{"formula": "hexagonal nickel aluminum oxide (NiAlO₂)", "sg": "P6₃/mmc, no. 194", "xc": "r2SCAN", "largest atomic magnetic moment [Bohr magnetons]": 1.03, "saturation magnetic polarisation Js [T]": 0.00, "magnitude of the spin polarization at the Fermi level [%]": 0.0, "energy by which FM order is favored over the best competing order [meV per magnetic atom]": -1}
{"formula": "triclinic Cr₄O₃(AsO₄)₂", "sg": "P1̄, no. 2", "xc": "r2SCAN+U", "largest atomic magnetic moment [Bohr magnetons]": 2.28, "saturation magnetic polarisation Js [T]": 0.00, "energy by which FM order is favored over the best competing order [meV per magnetic atom]": -91}
{"formula": "Tm4Nb2O11", "sg": "C2/m", "xc": "PBE", "crystallographic density Dx [g/cm^3]": 8.27, "signed distance to the hull of all other phases (positive above) [meV/atom]": 66}
{"formula": "monoclinic lanthanum cadmium oxide (La₂CdO₄)", "sg": "C2/m, no. 12", "xc": "r2SCAN", "formation energy from the elements [eV per atom]": -2.95}
{"formula": "rhombohedral gold iridium iodide (Au₃IrI₆)", "sg": "R3̄, no. 148", "xc": "r2SCAN+rVV10", "average volume per atom [Å³ per atom]": 31.6}
{"formula": "tetragonal Heusler Pt₂MnGa", "xc": "PBE", "largest atomic magnetic moment [Bohr magnetons]": 3.74, "saturation magnetic polarisation Js [T]": 0.00, "magnitude of the spin polarization at the Fermi level [%]": 0.0, "energy by which FM order is favored over the best competing order [meV per magnetic atom]": -27}
{"formula": "monoclinic vanadium(III) chloride", "sg": "C2/c, no. 15", "xc": "r2SCAN+U", "largest atomic magnetic moment [Bohr magnetons]": 1.69, "saturation magnetic polarisation Js [T]": 0.00, "energy by which FM order is favored over the best competing order [meV per magnetic atom]": -57}
{"formula": "Ca2ThF8", "sg": "I4/mmm", "xc": "PBE0", "average volume per atom [Å³ per atom]": 15.6}
{"formula": "rhombohedral actinium cobalt oxide (AcCoO₃)", "sg": "R3̄c, no. 167", "xc": "r2SCAN+U", "average volume per atom [Å³ per atom]": 12.1}
{"formula": "orthorhombic Cu₂SiS₃", "sg": "Imm2, no. 44", "xc": "r2SCAN+rVV10", "average volume per atom [Å³ per atom]": 17.2}
{"formula": "rhombohedral W₂Co₅Al₃ intermetallic", "sg": "R3̄m, no. 166", "xc": "r2SCAN", "largest atomic magnetic moment [Bohr magnetons]": 1.33, "saturation magnetic polarisation Js [T]": 0.56, "magnitude of the spin polarization at the Fermi level [%]": 100, "energy by which FM order is favored over the best competing order [meV per magnetic atom]": 43}
{"formula": "α-aluminum oxide", "sg": "R3̄c, no. 167", "xc": "r2SCAN0", "magnetic moment [μB per atom]": 0.00}
{"formula": "rhombohedral vanadium molybdenum fluoride (VMoF₆)", "sg": "R3, no. 146", "xc": "r2SCAN+U", "crystallographic density Dx [g/cm^3]": 4.12, "signed distance to the hull of all other phases (positive above) [meV/atom]": 62}
{"formula": "cubic CaAu₅ intermetallic", "sg": "F4̄3m, no. 216", "xc": "r2SCAN", "average volume per atom [Å³ per atom]": 19.7}
{"formula": "MoOCl3", "sg": "P42nm", "xc": "r2SCAN+rVV10", "formation energy from the elements [eV per atom]": -1.45, "measured": "MoOCl3 (phase not stated): formation enthalpy = -623.08 kJ/mol"}
{"formula": "tetragonal scandium tin boride (Sc₆Sn₂B₃)", "sg": "I4/mmm, no. 139", "xc": "r2SCAN", "formation energy from the elements [eV per atom]": -0.42}
{"formula": "monoclinic potassium iron chloride (K₃Fe₂Cl₉)", "sg": "C2, no. 5", "xc": "r2SCAN+U", "crystallographic density Dx [g/cm^3]": 2.51, "signed distance to the hull of all other phases (positive above) [meV/atom]": 18}
{"formula": "orthorhombic calcium bismuth oxide (Ca₂BiO₄)", "sg": "Pbam, no. 55", "xc": "r2SCAN", "magnetic moment [μB per atom]": 0.00}
{"formula": "Sm2Mg3Tl", "sg": "R-3m", "xc": "r2SCAN", "crystallographic density Dx [g/cm^3]": 6.18, "signed distance to the hull of all other phases (positive above) [meV/atom]": 53, "N(EF) [per eV per atom]": 0.75}
{"formula": "cubic Cr₃Ga intermetallic", "sg": "Pm3̄n, no. 223", "xc": "PBE", "magnetic moment [μB per atom]": 0.00}
{"formula": "NdTl", "sg": "Cmcm", "xc": "PBE", "formation energy from the elements [eV per atom]": -0.35}
{"formula": "rhombohedral radium bismuth iodide (Ra₂BiI)", "sg": "R3̄m, no. 166", "xc": "r2SCAN+rVV10", "formation energy from the elements [eV per atom]": -1.47}
{"formula": "hexagonal molybdenum mononitride", "sg": "P6̄m2, no. 187", "xc": "PBEsol", "average volume per atom [Å³ per atom]": 9.9, "measured": "MoN (P63mc): volume = 10.01 Å³/atom (diffraction)"}
{"formula": "rhombohedral Li₃MoO₄(OH)", "sg": "R3m, no. 160", "xc": "r2SCAN+rVV10", "formation energy from the elements [eV per atom]": -2.08}